Calculated properties

[PBEsol] LaB2C2 (space group P4/mbm, #127): volume = 11.3 Å³ per atom [experiment: volume 11.55 Å³/atom (diffraction)]
[r2SCAN] Ba(N3)Cl (space group P21/m): volume = 19.4 Å³ per atom
[r2SCAN] tau-boride Ti3Co20B6: volume = 9.9 Å³ per atom
[r²SCAN+rVV10] Bi5Se8 (space group F-43m, #216): volume = 33.0 Å³ per atom